Computed values

| Formula | Space group | Functional | Remark | Result | measured |
|---|---|---|---|---|---|
| Tl₄PbSe₃ | P4/ncc, No. 130 | HSE06 | - | computed smallest direct gap 0.37 eV; computed Eg (with SOC) 0.07 eV; computed lowest direct energy gap with spin–orbit effects 0.07 eV | band gap = 0.34 eV (tetragonal, single crystal, ellipsometry / UV-vis diffuse reflectance) |
| AgC3N2H6S | P-1 | HSE06 | - | computed smallest direct gap 4.72 eV; computed Eg (with SOC) 4.39 eV | - |
| K3TlI4 | I4/mmm | HSE06 | - | computed smallest direct gap 3.60 eV; computed Eg (with SOC) 3.03 eV; computed lowest direct energy gap with spin–orbit effects 3.03 eV | - |
| SrPb2Sb2 | R-3m | HSE06 | - | computed smallest direct gap 0.12 eV; computed Eg (with SOC) 0.16 eV; computed lowest direct energy gap with spin–orbit effects 0.20 eV | - |
| Tl₃La₂HoTe₆ | C2/m, No. 12 | HSE06 | 4f levels left out | computed smallest direct gap 1.82 eV | - |
| C₇H₅Cl₂N₃ | P1̄, No. 2 | HSE06 | - | computed smallest direct gap 4.30 eV; computed Eg (with SOC) 4.04 eV | - |
| Rb₂ThUN₄ | P2/m, No. 10 | HSE06 | - | computed smallest direct gap 2.52 eV; computed Eg (with SOC) 1.98 eV; computed lowest direct energy gap with spin–orbit effects 2.32 eV | - |
| SrBi₂O₆ | P3̄1m, No. 162 | GW (G₀W₀@r²SCAN) | - | computed smallest direct gap 3.33 eV; quasi-particle pole strength at the valence band top 0.72; quasiparticle renormalization factor Z at the CBM 0.79; computed Eg (with SOC) 3.14 eV; computed lowest direct energy gap with spin–orbit effects 3.34 eV | optical gap = 2.0 eV (diffuse reflectance) |
| SrCu(TeO3)2 | C2/c | HSE06 | - | computed smallest direct gap 3.79 eV; computed Eg (with SOC) 3.78 eV | - |
| C₁₈H₁₂N₂O | Pc, No. 7 | r²SCAN+rVV10 | - | computed smallest direct gap 2.45 eV | - |
| Mn₂UNpO₈ | Cmmm, No. 65 | r²SCAN+U | - | computed smallest direct gap 0.48 eV; computed Eg (with SOC) 0.34 eV | - |
| Co₃TeO₆ | C2/c, No. 15 | HSE06 | - | computed smallest direct gap 2.78 eV; computed Eg (with SOC) 2.78 eV | - |
| Sr₂Ti₆O₁₁N₂ | Cm, No. 8 | r2SCAN | - | computed smallest direct gap 2.42 eV | - |
| CoAl2Se4 | R-3m | HSE06 | - | computed smallest direct gap 1.99 eV | - |
| Sr₂EuSbO₆ | P2₁/c, No. 14 | HSE06 | - | computed smallest direct gap 3.68 eV | - |
| Rb₂C₆O₄Br₂·2H₂O | P2₁/c, No. 14 | HSE06 | - | computed smallest direct gap 2.34 eV; computed Eg (with SOC) 2.30 eV | - |